compound; symmetry; system; method; remark; volume per atom [Å^3/atom]; experiment
Li2TaSbO6; R3; +1% biaxial strain in the (0001) plane; PET-OMAD-S (machine-learned potential); -; 10.6; -
BeGdZn12; Fm-3c; -; PBE+U; -; 15.4; -
LiHg3; P6_3/mmc; -; DFT-PBEsol; -; 20.2; -
B4NAs3; Pmm2; -; DFT-PBEsol; -; 11.5; -
magnesium molybdate; I4_1/amd; -; MACE-MPA-0 (machine-learned potential); -; 13.1; MgMoO4 (C2/m): volume = 13.23 Å³/atom (293 K, diffraction)
Fe5Mo3; Im-3m; +3.6% (111) biaxial strain; EAM (force field); -; 13.8; -
paraelectric lithium tantalate; -; -; DFT-PBEsol; -; 10.6; LiTaO3 (R3c): volume = 10.56 Å³/atom (diffraction)
MoSeTe; R3m; +1.2% (0001) biaxial strain; DFT (LDA); -; 22.3; -
manganese disulfide; Fd-3m; +0.75% uniaxial deformation along [111]; DFT-PBEsol; -; 17.1; unstrained MnS2 (Pa-3): volume = 18.76 Å³/atom (diffraction)
Sn3Si5; P3m1; -; PET-MAD-S 1.6 (machine-learned potential); -; 25.4; -
Ba3SrTa2O9; P-3m1; -3% (0001) biaxial strain; DFT (LDA); -; 14.7; unstrained Ba3SrTa2O9 (P63/mmc): volume = 16.34 Å³/atom (diffraction)
GaB2N2P; P3m1; under 10 GPa; DFT-PBEsol; -; 9.4; -
InGa5As6; P3m1; -; DFT-PBEsol; -; 23.6; -
SnSb7; R-3; -; DFT-PBE; -; 30.5; -
Mn3Fe5; Cmm2; under 9 GPa; PET-OMat-S (machine-learned potential); -; 10.7; -
Sn3C3Si2; P3m1; -; PET-OMAD-S (machine-learned potential); doubtful: it relaxed to a cell whose proportions differ from the given one's by over 8%; 16.4; -